{"formula": "B19 TiPt", "case": "ε_[001] = +1.5%, uniaxial", "xc": "HSE06 hybrid DFT", "volume [Å³/atom]": 15, "experimental value": "unstrained TiPt (Pm-3m): volume 16.26 Å³/atom (diffraction)"}
{"formula": "Ba2Zn2Sb2O", "sg": "P63/mmc", "xc": "GGA-PBEsol", "bulk modulus [GPa]": 51}
{"formula": "orthorhombic CaCo2SiGe", "sg": "Fmm2, No. 42", "xc": "HISS", "volume [Å³/atom]": 15}
{"formula": "cubic NbTa2Mo", "sg": "Fm-3m, No. 225", "xc": "r2SCAN-L", "formation energy [eV/atom]": -0.1}
{"formula": "tetragonal La2Mn4AlGa3C2", "sg": "I4mm, No. 107", "xc": "GGA-PBEsol", "volume [Å³/atom]": 15}
{"formula": "rhombohedral Ta2CoIr3", "sg": "R-3m, No. 166", "xc": "MS-PBEl", "density of states within about 0.2 eV of the Fermi level [states/eV per atom]": 1.219}
{"formula": "rhombohedral Ga3AlP2As2", "sg": "R3m, No. 160", "xc": "PET-MAD-S 1.6 (machine-learned potential)", "mean lattice thermal conductivity at 300 K [W/(m K)]": 32.84, "lattice thermal conductivity across the c axis at 300 K [W/(m K)]": 37.99, "mean lattice thermal conductivity at 300 K with a single isotope of each element [W/(m K)]": 33.68}
{"formula": "AuCrS2", "sg": "R-3m", "xc": "PBEsol+SOC", "magnetic moment [μB/atom]": 0.0}